Task: estimate the MACE-MPA-0 (machine-learned potential) result for MnAu6Cd in C2/m.
Answer: bulk modulus 117 GPa

Task: estimate the hybrid DFT (HSE06) result for HfTiAu2 in No. 12 (uniaxially strained by +3.6% along [100]).
Answer: net magnetic moment 0.4 μB per atom

Q: What does MACE-MPA-0 (machine-learned potential) give for WMnFeGa in No. 216?
A: The formation energy is -0.1 eV per atom.

Q: What does DFT (r2SCAN) give for SrMoFeP2 in No. 119 (all spins aligned parallel)?
A: The computed band gap is 0.0 eV.

Task: estimate the DFT-PBEsol result for Mn5Pt in P-62m (on the lattice of Mn5Ni).
Answer: elastic constant C33 776.6 GPa, elastic constant C44 202.8 GPa, Poisson's ratio (Hill average) 0.303, longitudinal speed of sound in a polycrystal 7.434 km/s, transverse speed of sound in a polycrystal 3.953 km/s and elastic Debye temperature 605.1 K

Task: estimate the DFT-PBEsol result for Ni2AuIn4 in No. 166.
Answer: lowest optical phonon at the zone centre (negative if imaginary) 74.99 cm⁻¹

Task: estimate the r²SCAN+rVV10 result for Hf2ZrS3Te3 in P3m1.
Answer: density of states within about 0.2 eV of the Fermi level 0.225 states/eV per atom

Q: What does DFT (r2SCAN) give for TlInF6 in No. 148 (in the unit cell of BiInF6)?
A: The shear modulus (Hill average) is 16.39 GPa, the Young's modulus (Hill average) is 32.40 GPa, the elastic constant C11 is 23.17 GPa, the elastic constant C12 is -9.94 GPa and the elastic constant C13 is 12.97 GPa.

Task: estimate the vdW-DF-C09 result for SrCuPb in P63/mmc.
Answer: formation energy -0.3 eV per atom

Task: estimate the HLE16 result for NiAs-type BaO ((10-10)-plane biaxial strain: -3%, cell clamped out of plane).
Answer: hole mass (harmonic mean over directions) 1.116 m_e

Q: What does DFT (r2SCAN) give for La2YBiSb in No. 26?
A: The density of states within about 0.2 eV of the Fermi level is 1.007 states/eV per atom.

Task: estimate the PET-MAD-S 1.6 (machine-learned potential) result for CaIrO3-type Al2O3 in No. 63 (pressurized to 4.5 GPa).
Answer: volume 8 Å³ per atom
When Al2O3 (R-3c) at ambient pressure is measured, the volume is 8.48 Å³/atom (diffraction).

Task: estimate the DFT-PBEsol result for pyrite-type TiO2.
Answer: onset of strong absorption (10 per μm) 2.223 eV, reflectance at 589 nm 37.69 %, refractive index at 589 nm 4.167, extinction coefficient at 589 nm 0.232, refractive index at 193 nm 2.228 and extinction coefficient at 193 nm 1.827
In experiments on TiO2 (phase not stated), the refractive index is 2.58.

Task: estimate the DFT-PBEsol result for Hf3NbO8 in No. 65.
Answer: formation energy -3.3 eV per atom

Q: What does DFT-PBEsol give for CaCuZn2Se4 in No. 121 (uniaxial strain ∥ [110]: +2.4%, transverse dimensions constant) (remark: doubtful: the average over energy may be far from the value at the Fermi level itself, and can even change the other way)?
A: The density of states within about 0.2 eV of the Fermi level is 0.951 states/eV per atom.

Task: estimate the PET-OMat-S (machine-learned potential) result for PdFe8Pt3 in No. 10.
Answer: bulk modulus 140 GPa

Task: estimate the DFT (r2SCAN) result for Ru11Si5 in Pm-3m.
Answer: formation energy -0.2 eV per atom

Q: What does hybrid DFT (HSE06) give for AgTaF6 in P42/mcm?
A: The volume is 16 Å³ per atom.
When it is measured, the volume is 14.98 Å³/atom (diffraction).

Q: What does MACE-MPA-0 (machine-learned potential) give for CoAu5In2 in No. 25 (remark: without LO-TO splitting)?
A: The highest zone-center phonon frequency is 140 cm⁻¹.

Task: estimate the rSCAN result for Zn5STe4 in I-4.
Answer: volume 26 Å³ per atom

Q: What does GAM give for CuS2O7 in No. 2?
A: The net magnetic moment is 0.1 μB per atom.

Task: estimate the DFT (r2SCAN) result for ScZrP2 in R-3m (+2.4% uniaxial strain along [0001], other dimensions held).
Answer: computed band gap 0.0 eV

Q: What does DFT (r2SCAN) give for Ni6SiGe in No. 166?
A: The volume is 11 Å³ per atom.

Q: What does rev-vdW-DF2 give for Sr2VNbO6 in No. 12 (spin-unpolarized) (remark: doubtful: it includes the strain energy of another functional's geometry)?
A: The energy relative to the ferromagnetic start is 27.03 meV per V atom.